Simulation summary

HfMoB2 (Amm2)
functional: r2SCAN
volume: 11.4 Å³ per atom

As2 In1 N2 Sc3 (P3m1)
functional: HSE06
remark: without LO-TO splitting
highest zone-center phonon frequency: 648 cm⁻¹

LaRh2Zn3 (P6/mmm), +2% uniaxial strain along [1-100]
functional: HISS
density of states within about 0.2 eV of the Fermi level: 0.469 states/eV per atom
energy relative to the unstrained cell: 1.412 meV/atom
uniaxial stress, positive in tension: 1.414 GPa

rutile NbO₂, at 2.5 GPa
functional: rev-vdW-DF2
remark: without LO-TO splitting
highest zone-center phonon frequency: 669 cm⁻¹

Ag2 Cl6 Pb1 Sr1 (R3̄), at 4.5 GPa
functional: PBEsol
volume: 24.1 Å³ per atom

Cu2Al2Te3S (C2)
functional: PBEsol
remark: without LO-TO splitting
highest zone-center phonon frequency: 383 cm⁻¹

Al2 Ba1 Bi2 O7 (R32), (0001) plane strained biaxially by +0.75%
functional: r2SCAN
lowest optical phonon at the zone centre (negative if imaginary): 32.39 cm⁻¹

O1 Sc3 Zn1 (P6₃/m)
functional: PBEsol
elastic constant C33: 194.9 GPa
elastic constant C44: 34.84 GPa
Poisson's ratio (Hill average): 0.261
longitudinal speed of sound in a polycrystal: 6.082 km/s
transverse speed of sound in a polycrystal: 3.460 km/s
elastic Debye temperature: 451.6 K

Cd1 La1 Si1 (P6₃/mmc)
functional: HSE06
formation energy: -0.56 eV per atom

Ag1 Al2 Y1 Zn1 (I4mm), constrained to the YCuZnAl₂ lattice
functional: r2SCAN
density of states within about 0.2 eV of the Fermi level: 0.343 states/eV per atom

CaMgPH (R-3m), +2% biaxial strain in the (11-20) plane
functional: MACE-MPA-0 (machine-learned potential)
remark: without LO-TO splitting
highest zone-center phonon frequency: 1069 cm⁻¹

Ge1 Pt1 Sn1 (F4̄3m)
functional: r²SCAN+rVV10
computed band gap: 0.00 eV

TaMo5 (P-1)
functional: r²SCAN+SOC
density of states within about 0.4 eV of the Fermi level: 0.487 states/eV per atom

Ag2 Ba1 S1 Si1 Te3 (Cm)
functional: LDA
computed band gap: 0.48 eV

Cu2 Ge4 Hf1 Ti1 (P4mm)
functional: PBEsol
formation energy: -0.45 eV per atom

MnIrCo4 (F-43m)
functional: r2SCAN
net magnetic moment: 2.00 μB per atom

Pd2 Sc1 Ti1 (P4/mmm)
functional: v2-sregTM
density of states within about 0.2 eV of the Fermi level: 1.172 states/eV per atom
mean Fermi velocity: 3.234 10⁵ m/s

Li2CaSnTe2Se2 (Fmm2)
functional: PBEsol
volume: 25.3 Å³ per atom

Ba2 Cl2 O2 Zn1 (C2/m)
functional: M05
computed smallest direct gap: 6.952 eV

W2B (I4/mcm), +4.5% uniaxial strain along [100]
functional: PET-OMAD-S (machine-learned potential)
volume: 12.4 Å³ per atom
experimental value: unstrained W2B (I4/mcm): volume = 12.26 Å³/atom (diffraction)

C1 P1 Ti2 (P6₃/mmc)
functional: MACE-MPA-0 (machine-learned potential)
lowest optical phonon at the zone centre (negative if imaginary): 144.8 cm⁻¹

ordered In₀.₅Al₀.₅N (P3m1), (112̄0) plane strained biaxially by -0.5%
functional: DD-PBE0
computed band gap: 2.11 eV
experimental value: In0.5Al0.5N (alloy, wurtzite, P63mc): optical gap = 2.56 eV (film, sputtered on sapphire, degenerate n-type 10^20-10^21 cm-3, Burstein-Moss shifted)

Al2 N1 O1 Sc4 Zr2 (I4/mmm)
functional: HSE06
formation energy: -1.26 eV per atom

La2PtSn3 (Imm2)
functional: BLYP
remark: doubtful: it includes the strain energy of another functional's geometry
formation energy: -0.60 eV per atom